{"formula": "calcium orthostannate (Ca₂SnO₄)", "sg": "Pbam", "case": "[100]–[010] shear strain: +2.4%", "xc": "PBE", "calculated band-gap energy [eV]": 2.49, "observed": "unstrained Ca2SnO4 (Pbam): band gap 5.05 eV"}
{"formula": "TaNbO₅", "sg": "P2₁/m", "case": "biaxial ε∥ = -1.5%, (001) plane", "xc": "PBE", "calculated band-gap energy [eV]": 2.06}
{"formula": "hexagonal tungsten trioxide", "sg": "P6/mmm", "xc": "LDA", "calculated band-gap energy [eV]": 0.55, "observed": "WO3 (P6/mmm): band gap 2.81 eV (nanostructure, UV-vis diffuse reflectance)"}
{"formula": "In₅AlN₆", "sg": "P31m", "xc": "PBEsol", "calculated band-gap energy [eV]": 0.45}
{"formula": "Pd2GeSi", "sg": "P21", "case": "-0.8% biaxial strain in the (001) plane", "xc": "PBEsol", "calculated band-gap energy [eV]": 0.00}
{"formula": "sodium metaphosphate (NaPO₃)", "sg": "R3̄c", "xc": "HSE06@PBE", "calculated band-gap energy [eV]": 5.54}
{"formula": "Al₃B₃N₄As₂", "sg": "Amm2", "xc": "PBE+D3(BJ)", "calculated band-gap energy [eV]": 0.36}
{"formula": "Ga5Al3N8", "sg": "P3m1", "xc": "PBE", "calculated band-gap energy [eV]": 2.47}
{"formula": "ZnCd₃S₃Se", "sg": "P1", "case": "P1 chemical order, 46% hetero-pairs", "xc": "PBEsol", "calculated band-gap energy [eV]": 0.96}
{"formula": "NaBaZrBiO₆", "sg": "F4̄3m", "xc": "HSE06@PBE", "calculated band-gap energy [eV]": 2.86}
{"formula": "wurtzite aluminum phosphide", "sg": "P6₃mc", "xc": "GW (G0W0@PBE)", "calculated band-gap energy [eV]": 2.76, "observed": "AlP (F-43m): band gap 2.4 eV (300 K)"}
{"formula": "beryllium fluoride (BeF₂)", "sg": "Fm3̄m", "xc": "GW (G0W0@PBE)", "calculated band-gap energy [eV]": 9.61}